DFT results

Within HISS, the (101) face of Ti4MoN4 (I4/m) (slab thickness = 10.7 Å) is found to have a theoretical band-gap energy of 0.00 eV.
Within DFT-PBEsol, the (100) face of GaAl2N3 (I-4m2) (slab thickness = 9.4 Å) is found to have a theoretical band-gap energy of 2.25 eV. In experiments on GaAl2N3 (alloy, P63mc), the band gap is 4.87 eV (film, optical transmittance and reflectance).
Within HSE06+D3, a sheet of ZrPtSSe3 (Pm) (1 layer) is found to have a theoretical band-gap energy of 1.34 eV.
ordered Cu2Si0.5Ge0.5Se3 (Cm) was studied in r2SCANh, where its theoretical band-gap energy equals 1.11 eV.
ordered Ba0.5Sr0.5Al2S2Se2 (C222) was studied in hybrid DFT (HSE06), where its theoretical band-gap energy equals 4.41 eV.
The (100) face of NiAlNO (P4/nmm) (slab thickness = 5.3 Å) was studied in hybrid DFT (HSE06) (remark: doubtful), where its theoretical band-gap energy equals 1.51 eV.
Within HISS, In3SeF7 (P3m1) is found to have a theoretical band-gap energy of 4.57 eV.
Within DFT (r2SCAN), CdZnTe2 (P3m1) is found to have a theoretical band-gap energy of 1.26 eV.
Within PBEsol+DMFT, Fe2Co3Ga (P-3m1) is found to have a theoretical band-gap energy of 0.00 eV.
The (001) surface of ZrRh8Sb2 (Immm) (18.2 Å film) was studied in hybrid DFT (HSE06), where its theoretical band-gap energy equals 0.00 eV.
Within DFT (r2SCAN), the (11-20) face of Nb4GaC2P (P-6m2) (slab thickness = 8.0 Å) is found to have a theoretical band-gap energy of 0.00 eV.
LaCu2Zn4 (I4/mmm) was studied in DFT-PBEsol, where its theoretical band-gap energy equals 0.00 eV.
Mg3PdAl (Pmmn) was studied in BEEF-vdW (remark: doubtful: it relaxed to a cell whose proportions differ from the given one's by over 8%), where its theoretical band-gap energy equals 0.00 eV.
Within hybrid DFT (HSE06), the (100) face of Pd2Al (I4/mmm) (slab thickness = 13.2 Å) is found to have a theoretical band-gap energy of 0.00 eV.
BaNiAuP (P4/nmm) was studied in HISS, where its theoretical band-gap energy equals 0.00 eV.
Within HISS, Ni2AgIn2 (P-3m1) is found to have a theoretical band-gap energy of 0.00 eV.
Within HSE03, Zr3Ti2N5 (I4/mmm) is found to have a theoretical band-gap energy of 0.00 eV.
Within r2SCAN+D3(BJ)-ATM, a two-dimensional crystal of ordered Sn0.8Ge0.2Se2 (C2/m) (2 ML) is found to have a theoretical band-gap energy of 0.70 eV.
Within GAM, the (100) face of ordered BaS0.2Se0.8 (Immm) (slab thickness = 4.6 Å) is found to have a theoretical band-gap energy of 2.08 eV.
Within hybrid DFT (HSE06), TiVO4 (Imm2) is found to have a theoretical band-gap energy of 1.09 eV.
The (100) surface of Sc2CuGa2 (P4/mbm) (6.4 Å film) was studied in DFT-PBEsol, where its theoretical band-gap energy equals 0.00 eV.
YSi (P21/m) was studied in AM05, where its theoretical band-gap energy equals 0.00 eV. Experimentally, YSi (Cmcm) has a band gap of 0 eV (metallic, no gap).
The (10-10) face of cadmium carbodiimide (R-3m) (slab thickness = 5.1 Å) was studied in HISS, where its theoretical band-gap energy equals 0.27 eV.
The (11-20) face of CoPd (P-6m2) (slab thickness = 4.0 Å) was studied in hybrid DFT (HSE06), where its theoretical band-gap energy equals 0.00 eV. Measurements on bulk Pd0.5Co0.5 (alloy) find a band gap of 0 eV (metallic, no gap).
The (001) face of CaPd4P2 (P42/mnm) (slab thickness = 9.2 Å) was studied in hybrid DFT (HSE06), where its theoretical band-gap energy equals 0.00 eV.
The (11-20) face of ZrAuIn (P63mc) (slab thickness = 9.1 Å) was studied in HISS, where its theoretical band-gap energy equals 0.00 eV.
Within optPBE-vdW, VFe2Pt3 (P4/mmm) is found to have a theoretical band-gap energy of 0.00 eV.
SrZnAsF (P4/nmm) was studied in vdW-DF-C09, where its theoretical band-gap energy equals 0.88 eV.
Sr2CrN3 (P-1) was studied in HISS, where its theoretical band-gap energy equals 2.49 eV.
Within DFT (LDA), SrCuAs (P-6m2) is found to have a theoretical band-gap energy of 0.00 eV.
Within PBEsol+D3, the (100) face of CaAl4 (I4/mmm) (slab thickness = 4.3 Å) is found to have a theoretical band-gap energy of 0.00 eV.
Ba3SrBi2S (Immm) was studied in DFT (r2SCAN), where its theoretical band-gap energy equals 0.90 eV.